First-principles data

We ran r2SCAN+D3(BJ) on Te4AsP3S2 in Cm and found that its mean electron mass is 0.20 m_e.
We ran r2SCAN on the (001) facet of Co3PtNi2 in I41/amd, no. 141 (21.0 Å film) and found that its calculated band gap is 0.0 eV.
We ran PBEsol on BaMoO4 in P21/m, no. 11 and found that its transverse speed of sound in a polycrystal is 1.767 km/s and its elastic Debye temperature is 229.8 K. Experimentally, BaMoO4 (I41/a) has a Debye temperature of 295 K (calorimetric, relaxation calorimetry at very low temperatures).
When the (001) facet of Rh2Si in Pnma, no. 62 (11.1 Å film) is calculated with MACE-MPA-0 (machine-learned potential), the surface energy is 2.3 J/m2.
When neutral V_Pd in Sr2Pd4Zn5 in Fmmm, no. 69 (33-atom cell, from the pure elements) is calculated with PBEsol, the defect formation energy is 1.6 eV.
We ran SevenNet-l3i5 (machine-learned potential) on Br_Te in La4SbAs2Te in P2/m, no. 10 (1 in 4) and found that its substitution energy is -0.2 eV.
When Sn_Ni in Ni3Sn-type Ni3In (1 in 18) is calculated with r2SCAN (remark: doubtful), the net spin moment of the cell is 0.000 μB.
When Ga4GeSiO10 in P-1 is calculated with r2SCAN, the calculated widest gap near the Fermi level is 3.672 eV and the calculated gap between filled and empty levels is 3.672 eV.